PBE predicts that NbTiN2 (R3m) has a density of states within about 0.2 eV of the Fermi energy of 0.551 states/eV per atom and an average electron speed at the Fermi level of 4.093 10⁵ m/s.

PBE gives TiW (Cmmm, #65) (+2.4% [001] uniaxial strain) a density of states within about 0.2 eV of the Fermi energy of 1.456 states/eV per atom, an average electron speed at the Fermi level of 3.852 10⁵ m/s, an energy difference ΔE with respect to the unstrained lattice of 5.141 meV per atom and a σ_uniaxial (tensile > 0) of 4.639 GPa.

revTPSS gives CoNiSi2 (Pmn21) a density of states within about 0.2 eV of the Fermi energy of 0.344 states/eV per atom.

LAK predicts that SrIn2Al2 (Imm2) has a density of states within about 0.2 eV of the Fermi energy of 0.214 states/eV per atom.

PBEsol gives TiTaRuCo5 (Pmm2) a density of states within about 0.2 eV of the Fermi energy of 1.158 states/eV per atom.

PBE+D3(BJ) gives ordered ReS0.5Se1.5 (P3m1, #156) (same cell size and shape as W2SSe3) a density of states within about 0.2 eV of the Fermi energy of 0.845 states/eV per atom.

AM05 gives PtNiSi2 (Pmn2_1, #31) (biaxial ε_∥ = +1.6%, (100) plane) a density of states within about 0.2 eV of the Fermi energy of 0.300 states/eV per atom, an energy difference ΔE with respect to the unstrained lattice of 4.387 meV per atom and an average in-plane stress (tensile positive) of 2.895 GPa.

LDA predicts that TaW7 (P2/m, #10) (-0.75% [001] uniaxial strain) has a density of states within about 0.2 eV of the Fermi energy of 0.410 states/eV per atom.

PBEsol gives TiTaN2 (P4/mmm) a density of states within about 0.2 eV of the Fermi energy of 0.444 states/eV per atom.

rev-vdW-DF2 predicts that Cu2SnHfO4 (Cm, #8) (same cell size and shape as Cu2SnGeO4) has a density of states within about 0.2 eV of the Fermi energy of 0.261 states/eV per atom.

PBE+D3(BJ) gives SbNbS4 (P-6m2) (+1% biaxial strain in the (0001) plane) a density of states within about 0.2 eV of the Fermi energy of 0.675 states/eV per atom.

PBE predicts that RuCuAl4 (Cmmm, #65) has a density of states within about 0.2 eV of the Fermi energy of 0.315 states/eV per atom.

r2SCAN gives CoAl3 (Pm-3m, #221) (-1.5% [111] uniaxial strain) a density of states within about 0.2 eV of the Fermi energy of 0.325 states/eV per atom, an energy difference ΔE with respect to the unstrained lattice of 1.979 meV per atom and a σ_uniaxial (tensile > 0) of -3.324 GPa.

PBE gives Co2NiSi6 (I4/mmm, #139) (biaxial ε_∥ = -2%, (001) plane) a density of states within about 0.2 eV of the Fermi energy of 0.235 states/eV per atom.

PBE gives AuIn2 (Fm-3m, #225) a density of states within about 0.2 eV of the Fermi energy of 0.351 states/eV per atom, an average electron speed at the Fermi level of 11.51 10⁵ m/s, a Hill-averaged shear modulus G_H of 18.75 GPa, a VRH Young's modulus of 50.44 GPa, a second-order elastic constant C11 of 77.12 GPa and a second-order elastic constant C12 of 42.93 GPa.

PBEsol gives Sn2CGe (Pmm2, #25) (at 3 GPa) a density of states within about 0.2 eV of the Fermi energy of 0.283 states/eV per atom and an average electron speed at the Fermi level of 7.903 10⁵ m/s.

PBE+D3(BJ) predicts that TaPtTe4 (P2/m) has a density of states within about 0.2 eV of the Fermi energy of 0.601 states/eV per atom.

PBEsol predicts that MnCoPd3Pt3 (P-4m2) has a density of states within about 0.2 eV of the Fermi energy of 1.223 states/eV per atom, a spin polarisation near the Fermi level of -31.63 % and a largest local magnetic moment (spin contribution) of 3.671 μ_B.

revPBE predicts that Pb3Ge3Si4 (Imm2, #44) has a density of states within about 0.2 eV of the Fermi energy of 0.212 states/eV per atom.

SCAN gives Li4AuInSn2 (R-3m, #166) a density of states within about 0.2 eV of the Fermi energy of 0.293 states/eV per atom.

PBE gives L10 FePt (P4/mmm, #123) a density of states within about 0.2 eV of the Fermi energy of 0.669 states/eV per atom, an average electron speed at the Fermi level of 5.058 10⁵ m/s, a spin polarisation near the Fermi level of -41.16 % and a largest local magnetic moment (spin contribution) of 2.923 μ_B. Measurements on it find an ordered moment of 2.8 μB (for Fe, by neutron diffraction, on a bulk sample).

PBEsol gives BeFeCo2 (P4/mmm, #123) a density of states within about 0.2 eV of the Fermi energy of 0.608 states/eV per atom, an average electron speed at the Fermi level of 2.673 10⁵ m/s, a spin polarisation near the Fermi level of -11.14 % and a largest local magnetic moment (spin contribution) of 2.405 μ_B.

RPBE gives rock-salt ZrC (Fm-3m, #225) (+4.5% [001] uniaxial strain) a density of states within about 0.2 eV of the Fermi energy of 0.156 states/eV per atom, an average electron speed at the Fermi level of 5.544 10⁵ m/s, an energy difference ΔE with respect to the unstrained lattice of 28.80 meV per atom and a σ_uniaxial (tensile > 0) of 14.53 GPa.

PBEsol predicts that K2CuFeF6 (P4/mmm) has a density of states within about 0.2 eV of the Fermi energy of 0.355 states/eV per atom, a spin polarisation near the Fermi level of -67.13 % and a largest local magnetic moment (spin contribution) of 3.962 μ_B.

SCAN predicts that PtPdSi2 (P21/m) has a density of states within about 0.2 eV of the Fermi energy of 0.224 states/eV per atom.

r2SCAN gives ErCoAgB2 (I-4m2, #119) a density of states within about 0.2 eV of the Fermi energy of 1.437 states/eV per atom, a spin polarisation near the Fermi level of -64.96 % and a largest local magnetic moment (spin contribution) of 2.752 μ_B.

PBEsol gives Ru2NiSi6 (I4/mmm, #139) a density of states within about 0.2 eV of the Fermi energy of 0.448 states/eV per atom.

PBE gives ordered ZrS1.5Se0.5 (P3m1, #156) (same cell size and shape as Mo2S3Se) a density of states within about 0.2 eV of the Fermi energy of 0.546 states/eV per atom.

PBEsol+D3(BJ) gives AuAgCd2 (Fm-3m) (on the lattice of AuAgZn2) a density of states within about 0.2 eV of the Fermi energy of 0.222 states/eV per atom and an average electron speed at the Fermi level of 15.46 10⁵ m/s.

PBE predicts that Ni2Co3Al5 (P-6m2) has a density of states within about 0.2 eV of the Fermi energy of 0.887 states/eV per atom, a spin polarisation near the Fermi level of -57.69 % and a largest local magnetic moment (spin contribution) of 1.802 μ_B.

WC gives TaZn2 (Fd-3m, #227) (same cell size and shape as MgZn2) a density of states within about 0.2 eV of the Fermi energy of 0.460 states/eV per atom.

PBE gives ZrN (P63/mmc) (-4.5% biaxial strain in the (0001) plane, other dimensions held) a density of states within about 0.2 eV of the Fermi energy of 0.287 states/eV per atom, an energy difference ΔE with respect to the unstrained lattice of 103.4 meV per atom and an average in-plane stress (tensile positive) of -33.06 GPa.